Compound	Symmetry	System	lab value	Method	Remark	Result
MnPd9Ag2	P4/mmm, tetragonal	Fe(Pd) center (site 1 of 4), sublattice concentration 1/18	-	r2SCAN meta-GGA	-	unit-cell edge length a 3.968 Å; lattice constant c 11.57 Å; average bond length at the dopant site (12 nearest neighbors) 2.705 Å; per-atom volume change ΔV/V0 -0.304 %
Rb3NaMo2O8	P-3m1, trigonal	Ta(Mo) center, sublattice concentration 1/6	-	r2SCAN meta-GGA	-	unit-cell edge length a 6.140 Å; lattice constant c 7.916 Å; average bond length at the dopant site (4 nearest neighbors) 1.851 Å; per-atom volume change ΔV/V0 0.779 %
LaTa3O9	Pnma, orthorhombic	-	a = 6.543, b = 7.649, c = 12.583 Å (diffraction, on the paper's own axes)	r2SCAN meta-GGA	-	unit-cell edge length a 6.589 Å; b lattice parameter 7.685 Å; lattice constant c 12.53 Å
ZrTa3C4	R-3m, rhombohedral	-	-	r2SCAN meta-GGA	-	unit-cell edge length a 3.196 Å; lattice constant c 31.38 Å
Ca2MoN3	P-1	O substituting for N (site 2 of 3), 1 in 18	-	r2SCAN meta-GGA	-	unit-cell edge length a 5.729 Å; b lattice parameter 5.948 Å; lattice constant c 6.464 Å; average bond length at the dopant site (2 nearest neighbors) 2.125 Å; per-atom volume change ΔV/V0 -0.389 %
Ti5Pt3Ni2Ge5	C2, monoclinic	In(Ge) center (site 1 of 3), sublattice concentration 1/10	-	r2SCAN meta-GGA	-	unit-cell edge length a 13.05 Å; b lattice parameter 5.855 Å; lattice constant c 9.230 Å; average bond length at the dopant site (10 nearest neighbors) 2.814 Å; per-atom volume change ΔV/V0 1.534 %
Heusler MnFe2Si	-	Zn(Fe) center, sublattice concentration 1/16	-	DFT (PBEsol)	-	unit-cell edge length a 5.542 Å; average bond length at the dopant site (8 nearest neighbors) 2.438 Å; per-atom volume change ΔV/V0 1.196 %
TaNbW2Co8	P3m1, trigonal	Ni(Co) center (site 2 of 4), sublattice concentration 1/24	-	r2SCAN meta-GGA	-	unit-cell edge length a 4.677 Å; lattice constant c 7.626 Å; average bond length at the dopant site (6 nearest neighbors) 2.345 Å; per-atom volume change ΔV/V0 0.086 %
CaZrO3	R-3, rhombohedral	-	CaZrO3 (perovskite type, Pnma): density 4.621 g/cm³ (X-ray cell volume)	HSE06 hybrid DFT	-	unit-cell edge length a 5.567 Å; lattice constant c 15.24 Å; theoretical density 4.367 g/cm3; average nearest-neighbor distance 2.099 Å; closest atom–atom distance 2.044 Å
CsLa2CuSe4	Cmcm	P substituting for Se (next to 1 Cu), 1 in 16	-	r2SCAN meta-GGA	-	unit-cell edge length a 4.328 Å; b lattice parameter 15.18 Å; lattice constant c 14.84 Å; average distance from the dopant site to its nearest neighbor 2.275 Å; per-atom volume change ΔV/V0 -0.134 %
RuPt	P4/nmm, tetragonal	-	-	r2SCAN meta-GGA	-	unit-cell edge length a 2.712 Å; lattice constant c 7.824 Å; theoretical density 17.09 g/cm3; average nearest-neighbor distance 2.655 Å; closest atom–atom distance 2.598 Å
VCo2B4	Immm	-	-	r2SCAN meta-GGA	-	unit-cell edge length a 2.973 Å; b lattice parameter 2.957 Å; lattice constant c 12.22 Å; theoretical density 6.554 g/cm3; average nearest-neighbor distance 1.903 Å; mean separation ⟨d⟩ between vanadium and its 12 closest neighbors 2.298 Å
ZrTi3V8	P3m1	-	-	r2SCAN meta-GGA	-	unit-cell edge length a 5.106 Å; lattice constant c 8.044 Å
Ti2Sn	Cmcm, orthorhombic	Ga(Sn) center, sublattice concentration 1/12	-	r2SCAN meta-GGA	-	unit-cell edge length a 3.607 Å; b lattice parameter 13.75 Å; lattice constant c 4.386 Å; average bond length at the dopant site (10 nearest neighbors) 2.838 Å; per-atom volume change ΔV/V0 -0.921 %
HgGaAlS3Se	P1, triclinic	Tl(Hg) center, sublattice concentration 1/5	-	r2SCAN meta-GGA	-	unit-cell edge length a 5.688 Å; b lattice parameter 5.756 Å; lattice constant c 6.480 Å; average bond length at the dopant site (4 nearest neighbors) 2.778 Å; per-atom volume change ΔV/V0 1.827 %
La6IrO12	R-3, rhombohedral	-	-	r2SCAN meta-GGA	-	unit-cell edge length a 10.31 Å; lattice constant c 9.928 Å
PdSn4	C2/m	Au substituting for Pd, 1 in 6	-	DFT (PBEsol)	-	unit-cell edge length a 9.191 Å; b lattice parameter 9.153 Å; lattice constant c 5.642 Å; average bond length at the dopant site (8 nearest neighbors) 2.873 Å; per-atom volume change ΔV/V0 0.962 %
famatinite-type In3GaAs4	-	-	-	r2SCAN meta-GGA	-	unit-cell edge length a 6.000 Å; lattice constant c 11.98 Å
BaCuGa2	Cmcm, orthorhombic	-	-	DFT (PBEsol)	-	unit-cell edge length a 4.102 Å; b lattice parameter 12.12 Å; lattice constant c 7.096 Å; theoretical density 6.408 g/cm3; average nearest-neighbor distance 2.683 Å; mean separation ⟨d⟩ between barium and its 19 closest neighbors 3.673 Å
AcHgO6I	P312, trigonal	-	-	r2SCAN meta-GGA	-	unit-cell edge length a 5.643 Å; lattice constant c 5.124 Å
TiIr3O8	R-3, rhombohedral	F(O) center (next to 3 Ir), sublattice concentration 1/16	-	r2SCAN meta-GGA	-	unit-cell edge length a 6.975 Å; lattice constant c 8.434 Å; average bond length at the dopant site (3 nearest neighbors) 2.083 Å; per-atom volume change ΔV/V0 1.078 %
Sr2Ir3CuGa4	P-4m2, tetragonal	Ca(Sr) center, doped with 10% calcium	-	r2SCAN meta-GGA	-	unit-cell edge length a 4.288 Å; lattice constant c 10.27 Å; average bond length at the dopant site (16 nearest neighbors) 3.292 Å; per-atom volume change ΔV/V0 -0.500 %
Ir5RhPt2Al8	Fmmm, orthorhombic	-	-	r2SCAN meta-GGA	doubtful: the k-mesh, or the interpolation on it, may be too coarse	unit-cell edge length a 6.513 Å; b lattice parameter 8.193 Å; lattice constant c 16.39 Å
YSc3In2N6	C2, monoclinic	Hg(In) center (site 1 of 2), doped with 25% mercury	-	r2SCAN meta-GGA	-	unit-cell edge length a 5.656 Å; b lattice parameter 9.974 Å; lattice constant c 5.598 Å; average bond length at the dopant site (6 nearest neighbors) 2.434 Å; per-atom volume change ΔV/V0 0.876 %
InAlAsSb	R3m, rhombohedral	-	-	r2SCAN meta-GGA	-	unit-cell edge length a 4.334 Å; lattice constant c 42.64 Å
BaBi2O6	P-31m, trigonal	-	a = 5.576, c = 5.789 Å (powder XRD)	r2SCAN meta-GGA	-	unit-cell edge length a 5.606 Å; lattice constant c 5.779 Å
BaSr4Ca4	I4/mmm	La substituting for Sr, 1 in 12	-	r2SCAN meta-GGA	-	unit-cell edge length a 12.42 Å; lattice constant c 5.888 Å; average bond length at the dopant site (12 nearest neighbors) 4.100 Å; per-atom volume change ΔV/V0 -1.454 %
V5S4	I4/m, tetragonal	Br(S) center, sublattice concentration 1/12	-	r2SCAN meta-GGA	-	unit-cell edge length a 8.964 Å; lattice constant c 3.186 Å; average bond length at the dopant site (6 nearest neighbors) 2.559 Å; per-atom volume change ΔV/V0 1.365 %
In2Ge2O7	I41/amd, tetragonal	-	-	r2SCAN meta-GGA	-	unit-cell edge length a 6.897 Å; lattice constant c 9.756 Å
VPt2SSe5	Cm, monoclinic	-	-	r2SCAN+D3(BJ)	-	unit-cell edge length a 13.08 Å; b lattice parameter 3.625 Å; lattice constant c 8.153 Å; theoretical density 7.687 g/cm3; average nearest-neighbor distance 2.431 Å; interaxial angle β in the conventional cell 104.1 deg
HfTi7N8	C2/m	-	-	r2SCAN meta-GGA	-	unit-cell edge length a 6.047 Å; b lattice parameter 8.549 Å; lattice constant c 6.058 Å
SrCu2B2O6	I4/mcm	Ge substituting for B, 1 in 8	-	HSE06 hybrid DFT	not the ground state	unit-cell edge length a 9.052 Å; lattice constant c 6.832 Å; average bond length at the dopant site (3 nearest neighbors) 1.769 Å; per-atom volume change ΔV/V0 1.736 %